Computed values

Compound  Symmetry  Case  Theory  Remark  Result
Pd2GaSn3  Pcca  -  r²SCAN  -  volume 20 Å^3/atom
Li2MgGeSe4  I-42m  -  r²SCAN+rVV10  -  formation enthalpy -1.0 eV/atom
BaScGe  I4/mmm  -  r²SCAN  -  bulk modulus B 30 GPa
Ta48Ge15S  P1  -  r²SCAN  -  volume 17 Å^3/atom
Gd2Mo3O12  P-42_1m  -  HSE06  -  calculated band gap 5.1 eV
Ba16GdSc15O40  Pm  pH: 7  a Pourbaix diagram (r²SCAN, with tabulated energies of ions and oxides)  -  aqueous decomposition free energy ΔG_pbx at 1.23 V and pH 7 0.50 eV/atom; fraction of non-O, non-H atoms dissolved or released as gas at pH 7 and 1.23 V 53 %; Pilling–Bedworth ratio for the O-containing solids formed at pH 7 and 1.23 V 0.4
Mg3Al4O9  P-1  -  HSE06  -  calculated smallest direct gap 6.80 eV; calculated density 3.60 g/cm³; formation energy with respect to competing phases 28 meV atom⁻¹
HfTi5Bi2  P4/mmm  -  r²SCAN  -  shear modulus 59 GPa; elastic modulus 149 GPa
Li15CuNi4(PO4)8  P1  -  r²SCAN+U  -  shear modulus 31 GPa; elastic modulus 78 GPa
GaIrO4  Cmmm  neutral vacancy on the O sublattice (V_{O})  r²SCAN  -  change in total supercell magnetisation on introducing a vacancy 0.41 μ_B
BaNi20N4  P4/mmm  -  r²SCAN  the magnetic order is undecided  total magnetic moment per atom 0.3 μ_B/atom
ZnNiO3  R-3  -  r²SCAN+rVV10  -  volume 9 Å^3/atom